Computed values

YI$_3$ in P6$_3$/m, same cell size and shape as NpI$_3$
functional: DFT (r2SCAN)
lowest optical-branch frequency at the BZ center (negative for an imaginary mode): 35.43 cm-1

CaBaP2Te3Se3 in P1
functional: PET-MAD-S 1.6+D3(BJ) (machine-learned potential)
remark: without LO-TO splitting
ω$_{max}$(Γ): 447 cm-1

ScNi$_4$Zn in F$\bar{4}$3m
functional: hybrid DFT (HSE06)
heat of formation: -0.33 eV atom⁻¹

Pb$_3$O$_4$ in Pbam, [100] axis strained uniaxially by +0.5%
functional: SOGGA11
hole effective mass (harmonic mean over directions): 0.796 m_0

Pt$_2$MoS$_4$Se$_2$ in P$\bar{6}$m2
functional: r2SCAN+rVV10
mean density of states in a window of roughly ±0.2 eV centred on E$_F$: 0.414 states/eV per atom

AlGaS$_2$Se in Cmc2$_1$, under biaxial strain of +1.6% in the (010) plane
functional: rev-vdW-DF2
calculated minimum direct energy gap: 2.052 eV

cubic perovskite KMnCl$_3$, under 4 GPa pressure
functional: SCAN
remark: doubtful
electron effective mass m*: 2.47 m_0

Ag2CuSn in Fm-3m
functional: DFT (LDA)
volume per atom: 16.4 A^3/atom

C$_7$H$_6$N$_4$Se in P$\bar{1}$
functional: r2SCAN+D4
remark: doubtful
hole effective mass (harmonic mean over directions): 2.406 m_0

Ni$_2$B$_3$ in P6$_3$/mmc
functional: MACE-MPA-0 (machine-learned potential)
remark: doubtful: it relaxed to a cell whose proportions differ from the given one's by over 8%; without LO-TO splitting
ω$_{max}$(Γ): 549 cm-1

TaNbW6 in P4/mmm
functional: PET-MAD-S 1.6 (machine-learned potential)
C$_{44}$: 106.7 GPa
Poisson's ratio from the Hill-averaged bulk and shear moduli: 0.283
speed of sound (longitudinal, polycrystalline): 4.460 km/s
transverse acoustic velocity v$_T$ in polycrystalline form: 2.454 km/s
Debye temperature from elastic constants: 320.5 K

Mg$_3$Zn$_3$S$_4$Se$_2$ in P3m1, [1$\bar{1}$00] axis strained uniaxially by -2%
functional: r2SCAN50
calculated electronic band gap: 5.63 eV

L21 ZrCo$_2$Al
functional: PET-OMat-S (machine-learned potential)
K$_0$: 155 GPa

Ti$_2$NbCo$_6$Ni$_3$ in R3m
functional: DFT (r2SCAN)
heat of formation: -0.17 eV atom⁻¹

V4WC4N in R-3m
functional: HSEsol
calculated electronic band gap: 0.00 eV

HgMg$_2$S$_2$Se in P3m1
functional: DFT-PBEsol
volume per atom: 24.6 A^3/atom

Pd$_6$AuCu in P4/mmm, [001] axis strained uniaxially by +2.4%
functional: hybrid DFT (HSE06)
mean density of states in a window of roughly ±0.2 eV centred on E$_F$: 0.768 states/eV per atom

MnSe$_2$ in P$\bar{3}$m1
functional: hybrid DFT (HSE06)
calculated electronic band gap: 0.00 eV

orthorhombic WP$_2$
functional: OFR2
volume per atom: 14.7 A^3/atom
experimental value: volume 14.64 Å³/atom (diffraction)

LaCoNb$_2$O$_7$Br in P4/mmm, under biaxial strain of +1.5% in the (001) plane
functional: DFT-PBEsol
magnetic moment: 0.25 Bohr magnetons per atom

Hf5S2Se8 in C2/m
functional: rev-vdW-DF2
volume per atom: 24.4 A^3/atom

WCo in Pmma
functional: hybrid DFT (HSE06)
heat of formation: 0.51 eV atom⁻¹

Pt$_2$Al in Pnma
functional: DFT (r2SCAN)
volume per atom: 14.6 A^3/atom

Au$_5$Ag$_4$ in I4/mmm
functional: DFT (r2SCAN)
mean density of states in a window of roughly ±0.2 eV centred on E$_F$: 0.262 states/eV per atom